PBEsol run on SrCd2YTe4 (P2/m, monoclinic) (remark: doubtful: the average over energy may be far from the value at the Fermi level itself, and can even change the other way) finished: density of states within about 0.4 eV of the Fermi level = 0.390 states/eV per atom
r²SCAN run on In2ScN3 (P3m1, trigonal) finished: electron effective mass = 0.17 m_e
r²SCAN+rVV10 run on C4HN5 (P21/c) finished: volume = 12.1 Å³/atom [lab value: volume = 12.72 Å³/atom (200 K, diffraction)]
r²SCAN run on Sc3SiS2 (Immm, orthorhombic), +0.5% biaxial strain parallel to (001) finished: volume = 18.8 Å³/atom